Simulation summary

tetragonal Co3Fe2Ni3 (space group P-4m2) by GGA-PBEsol → net moment 1.48 μB per atom
Ta2Si (space group I4/mcm), +1% biaxial strain in the (001) plane by GGA-PBE → density of states within about 0.2 eV of the Fermi level 0.561 states/eV per atom
hexagonal Mg3O4Zn (space group P-6m2) by GGA-PBEsol (remark: without LO-TO splitting) → top optical phonon 573 cm⁻¹
monoclinic AlIn5P6 (space group Pm), +1% (001) biaxial strain by HSE06@PBE → theoretical band gap 1.35 eV
Fe2SeTe, sheet by HSEsol → net moment 1.52 μB per atom
trigonal O4SnZn3 (space group P3m1) by GGA-PBE → energy of formation -1.27 eV per atom
rhombohedral MgO5Zn4 (space group R3m), -0.5% (0001) biaxial strain by r²SCAN → theoretical smallest direct gap 1.454 eV [observed: Zn0.8Mg0.2O (alloy, Fm-3m): smallest direct gap = 4.73 eV (film, abstract says band gap)]
monoclinic GaIMnSe2 (space group P2/m) by r²SCAN → volume 27.3 Å³ per atom